Computed values

When Mg2ZnO3 (space group Pmmm) (at 4.5 gigapascals) is calculated with HSE06@PBE, the calculated smallest direct gap is 4.722 eV.
We ran HSE06 on BaSe3 (space group P-421m) (+3% uniaxial strain along [100], other dimensions held) and found that its calculated smallest direct gap is 1.764 eV. As measured, unstrained BaSe3 (P-421m) has a smallest direct gap of 1.7 eV (powder, optical absorption edge).
We ran HSE06@PBE on lithium niobate (LiNbO3) (space group Pna21) (ε_biax = +1.2% in the (001) plane) and found that its calculated smallest direct gap is 5.053 eV. As measured, unstrained LiNbO3 (R3c) has a smallest direct gap of 4.12 eV (optical absorption).
When ordered MoS1.5Te0.5 (space group P3m1) is calculated with LDA, the calculated smallest direct gap is 1.000 eV.
When BaSrZr2O6 (space group P4/mmm) (at 4.5 GPa) is calculated with TPSS, the calculated smallest direct gap is 3.552 eV.
We ran PBE on HfZrGeSiO8 (space group I-4) (ε_biax = +0.8% in the (001) plane) and found that its calculated smallest direct gap is 4.074 eV.
We ran PBE0@PBE on hexagonal yttrium oxide (space group P-3m1) (+3% biaxial strain parallel to (11-20), zero out-of-plane strain) and found that its calculated smallest direct gap is 6.628 eV. When unstrained Y2O3 (Ia-3) is measured, the optical gap is 5.61 eV (polycrystal, Tauc analysis of the UV absorption edge).
When Th2CeO6 (space group Immm) is calculated with r2SCAN+D4, the calculated smallest direct gap is 2.192 eV.